Computed values

* barium zirconate (BaZrO3) (No. 11): PBEsol calculated band gap E_g 3.73 eV; vs measured: BaZrO3 (perovskite, Pm-3m): band gap 5.0 eV (powder, optical spectroscopy)
* C4H20B4Cl2N2O6 (No. 2), at 3 gigapascals: r2SCAN+D3(BJ) atomic volume 7.9 Å3/atom
* MnPd4Cu3Ni (No. 42), at 2 gigapascals: HSE06 average DOS within approximately ±0.2 eV of the Fermi level 0.241 states/eV per atom, DOS spin polarization near E_F -11.58 %, highest spin magnetic moment among all atomic sites 4.211 Bohr magnetons
* Al5InSb2As4 (No. 156): revTPSS onset energy of strong light absorption (abs. coeff. 10/μm) 2.296 eV, reflectance R at λ = 589 nm 36.13 %, index of refraction at 589 nm 3.995, extinction coefficient k at 589 nm 0.262, index of refraction at 193 nm 0.987, extinction coefficient k at 193 nm 2.453
* SrMgCoGa2 (No. 123), magnetic moments reversed on every other (110) plane: PBEsol atomic volume 20.2 Å3/atom
* ScCrIr6 (P4/mmm), on the lattice of TiCrIr6: mTASK average DOS within approximately ±0.2 eV of the Fermi level 0.542 states/eV per atom
* Ga3B3As4Sb2 (No. 156): PET-OMAD-S (machine-learned potential) formation energy from the elements 0.07 eV atom⁻¹
* Ba5In (No. 123), under uniaxial strain of -1% in the [100] direction: r2SCAN average DOS within approximately ±0.2 eV of the Fermi level 1.425 states/eV per atom, strain energy per atom 0.436 meV per atom, uniaxial tensile stress (negative in compression) -0.211 GPa
* VRh3 (Pm-3m), +1.6% biaxial strain in the (111) plane: TM average DOS within approximately ±0.2 eV of the Fermi level 0.599 states/eV per atom, average Fermi velocity 4.713 10⁵ m/s, strain energy per atom 12.31 meV per atom, average in-plane stress (tensile positive) 9.320 GPa
* AuGaO2 (No. 194): LDA calculated band gap E_g 0.00 eV
* C16H11N3 (No. 2), at 4 gigapascals: PBE0 calculated band gap E_g 2.89 eV
* InGa6N4As3 (No. 160), (0001) in-plane biaxial strain of +0.5%: HSE06 atomic volume 16.6 Å3/atom
* SrIn2SnO6 (No. 148): HSE06 (remark: doubtful: it includes the strain energy of another functional's geometry) formation energy from the elements -1.95 eV atom⁻¹
* Zr3Ni4Ge2Si2 (No. 71): PBEsol formation energy from the elements -0.91 eV atom⁻¹
* SiTe3 (No. 123): MACE-MPA-0 (machine-learned potential) softest optical mode frequency at q = 0 (negative if unstable) -157.4 cm⁻¹
* WNbRu4Co2 (Pmm2): SevenNet-0 (machine-learned potential) G_VRH 41.29 GPa, modulus of elasticity (Hill average) 117.2 GPa, Poisson's ratio ν_H in the Hill approximation 0.419, longitudinal wave velocity of the polycrystalline aggregate 4.989 km s⁻¹, polycrystalline transverse sound velocity 1.863 km s⁻¹, Debye characteristic temperature from elastic data 261.6 K